[PET-OMat-S (machine-learned potential)] Pd3CuSn4 (P-3m1) (remark: without LO-TO splitting): top optical phonon = 201 cm-1
[PBE+D3] Ge2CO2 (I-4m2, No. 119), -1% biaxial strain in the (001) plane: energy relative to the unstrained cell = 2.207 meV/atom, mean in-plane stress, positive in tension = -2.814 GPa
[SevenNet-l3i5 (machine-learned potential)] LaPO4 (lanthanum orthophosphate) (Cmcm, No. 63) (remark: without LO-TO splitting): top optical phonon = 1059 cm-1; vs observed: LaPO4 (P21/c): highest zone-centre phonon = 1092 cm⁻¹ (powder, 295 K, infrared absorption)
[GGA-PBE] InAlN2 (P3m1, No. 156), on the lattice of ScAlN2: bulk modulus = 190 GPa
[GGA-PBE] Re2S3Se, isolated sheet (remark: doubtful): work function = 4.65 eV
[r²SCAN] Pd (palladium): density of states within about 0.2 eV of the Fermi level = 2.062 states/eV per atom, mean Fermi velocity = 2.885 10⁵ m/s, shear modulus (Hill average) = 42.02 GPa, Young's modulus (Hill average) = 117.2 GPa, elastic constant C11 = 215.2 GPa, elastic constant C12 = 169.3 GPa; vs observed: shear modulus = 43 GPa (polycrystal, coarse-grained, fully dense), Young's modulus = 117 GPa (fcc), C11 = 227 GPa (cubic, single crystal, 298 K, adiabatic), C12 = 176 GPa (cubic, single crystal)
[GGA-PBE] La2Ti2O7 (Cmc21), -0.75% biaxial strain in the (001) plane: mean electron mass = 2.13 m_e
[DFT-LDA] CuPt-ordered In2AsSb (R3m), +3.6% shear strain between [1-100] and [11-20]: energy relative to the unstrained cell = 2.998 meV/atom, shear stress = 0.902 GPa